Computed values

| compound | symmetry | system | functional | remark | result | measured |
|---|---|---|---|---|---|---|
| AgCuHPS4 | P1, No. 1 | - | DFT-LDA | doubtful: it includes the strain energy of another functional's geometry | enthalpy of mixing ΔH_mix from the P1 end members Ag2HPS4 and Cu2HPS4 -8.138 meV atom⁻¹ | - |
| PtSnTi2S8 | P3m1, No. 156 | neutral Sn-on-S antisite (SnS) (site 5 of 8), supercell of 36 atoms | hybrid DFT (HSE06) | doubtful | total spin magnetic moment of the cell 0.500 μB; largest local magnetic moment (spin contribution) 0.152 μB | - |
| InRh3Mg2 (1 1 0) | P4/mmm, No. 123 | thickness t = 6.6 Å | r²SCAN+SOC | - | vacuum work function 4.4 eV | - |
| ZrTiO4 | I41md | (110) surface, 7.1 Å film | hybrid DFT (HSE06) | - | theoretical energy band gap 4.3 eV | bulk ZrTiO4 (alloy, Pbcn): band gap 3.65 eV (diffuse reflectance at room temperature) |
| PbGe2F6 | C2/m, No. 12 | - | DFT (r2SCAN) | - | enthalpy of formation -2.3 eV per atom | - |
| Al11Ti5 | P4mm, No. 99 | neutral Ti-on-Al antisite (TiAl) (site 1 of 7), supercell of 32 atoms | optB88-vdW | - | electronic density of states near the Fermi level (within about 0.4 eV) 0.537 states/eV per atom | - |
| Zr2Ti3C5 | Immm | - | SOGGA | doubtful: it includes the strain energy of another functional's geometry | enthalpy of formation -0.8 eV per atom | - |
| Ga2CoIr (1 1 0) | P4/mmm, No. 123 | thickness t = 6.3 Å | PET-OMat-S (machine-learned potential) | - | E_surf 1.3 J/m² | - |
| TiCoAl2 | R-3m | (11-20) surface, 5.5 Å film | PET-OMat-S (machine-learned potential) | - | E_surf 1.5 J/m² | - |
| Al3Pt2 | P-3m1, No. 164 | W-for-Al substitution (WAl) (11-fold site), on 1 of 27 sublattice sites | DFT (PBEsol) | - | substitutional energy 3.4 eV | - |
| ordered Sc0.4In0.6N (11-20) | R3m, No. 160 | thickness t = 7.0 Å | hybrid DFT (HSE06) | - | E_surf 1.5 J/m² | - |
| HfZrMo | I4mm | (100) surface, 8.4 Å film | r²SCAN+SOC | - | E_surf 2.1 J/m² | - |
| Pt2CoZr | P4/mmm, No. 123 | - | r²SCAN+rVV10 | - | electronic density of states near the Fermi level (within about 0.4 eV) 0.389 states/eV per atom; spin polarization near the Fermi level -57.71 %; largest local magnetic moment (spin contribution) 1.306 μB | - |
| In2Pd9Sb | P4/mmm, No. 123 | - | HSEsol | - | electronic density of states near the Fermi level (within about 0.4 eV) 0.366 states/eV per atom | - |
| Ni3Fe3Mn | R3m, No. 160 | Co-for-Ni substitution (CoNi) (site 1 of 3), 8.33% Co substitution | vdW-DF2 | - | electronic density of states near the Fermi level (within about 0.4 eV) 1.498 states/eV per atom; spin polarization near the Fermi level -15.86 %; total spin magnetic moment of the cell 20.33 μB; largest local magnetic moment (spin contribution) 1.770 μB | - |
| Sc6SbSe5 | C2/m | (010) surface, 11.6 Å film | DFT (PBEsol) | - | electronic density of states near the Fermi level (within about 0.2 eV) 0.553 states/eV per atom | - |
| Pb7BaSi4O16 | Pm, No. 6 | - | hybrid DFT (HSE06) | doubtful: it includes the strain energy of another functional's geometry | enthalpy of mixing ΔH_mix from the Pnma end members Ba2SiO4 and Pb2SiO4 -5.429 meV atom⁻¹ | - |
| VFe5C2 | P21 | - | DFT (PBEsol) | - | atomic volume 9 A^3/atom | - |
| ordered PtGe0.5Si0.5 | P2_1/m, No. 11 | neutral Si-on-Pt antisite (SiPt) (site 2 of 2), supercell of 32 atoms | DFT (r2SCAN) | - | electronic density of states near the Fermi level (within about 0.4 eV) 0.267 states/eV per atom | - |
| In4P2AsSb | P-4m2 | neutral As-on-P antisite, 32-atom cell | HISS | - | theoretical widest DOS gap near the Fermi level EF 0.804 eV; theoretical occupied-unoccupied gap 0.804 eV | - |
| CdSnO3 | Pnma | Se substituting for O (3-fold site), 4.17% Se | hybrid DFT (HSE06) | - | a-axis lattice constant 5.683 Å; unit-cell edge length b 7.931 Å; c-axis length 5.566 Å; mean dopant–neighbour distance over the 3 closest atoms 2.453 Å; ΔV_atom/V_atom 3.865 % | - |
| ThCs2I6 (10-10) | P-3m1, No. 164 | thickness t = 14.5 Å | SOGGA | - | electron affinity (EA) 2.4 eV | - |
| In3AgP2Te2 | P-4m2, No. 115 | Ge-for-P substitution (GeP), on 1 of 8 sublattice sites | SevenNet-0+D3(BJ) (machine-learned potential) | - | substitutional energy 0.5 eV | - |
| SnPd2Sc2 | R-3m, No. 166 | - | DFT (r2SCAN) | - | enthalpy of formation -0.9 eV per atom | - |
| Al11RuY | P-1, No. 2 | neutral vacant Al site (VAl) (next to 8 Al and 2 Ru), 26 atoms per supercell, pure elements as reference | r²SCAN+SOC | doubtful: it includes the strain energy of another functional's geometry | defect formation enthalpy ΔHf 0.5 eV | - |
| ScLa4 (1 0 1) | I4/mmm, No. 139 | thickness t = 3.6 Å | DFT (PBEsol) | - | electronic density of states near the Fermi level (within about 0.2 eV) 3.307 states/eV per atom | - |
| V2MgSr3O9 | P-3m1, No. 164 | Si-for-vanadium substitution (Si(V)), on 1 of 6 sublattice sites | DFT (PBEsol) | - | substitutional energy 1.0 eV | - |
| Sr4Sb2O | I4mm, No. 107 | - | DFT (r2SCAN) | - | enthalpy of formation -1.8 eV per atom | - |
| MgTaGe | - | (001) film, about 14 Å thick (on the ordered crystal's own axes), with Al for the outermost Mg | SOGGA | - | electronic density of states near the Fermi level (within about 0.2 eV) 0.488 states/eV per atom | - |
| CoO | P63mc | (10-10) surface, 4.7 Å film | DFT (r2SCAN) | not the ground state; doubtful | vacuum work function 5.4 eV | CoO (Fm-3m): work function 4.6 eV (photoemission spectroscopy) |
| Pt3Fe | P4/mmm, No. 123 | vanadium-for-Fe substitution, on 1 of 8 sublattice sites | PET-OMat-S (machine-learned potential) | - | substitutional energy -1.0 eV | - |
| V2TiC2 (0 1 0) | Immm, No. 71 | thickness t = 4.0 Å | DFT (PBEsol) | - | E_surf 2.6 J/m² | - |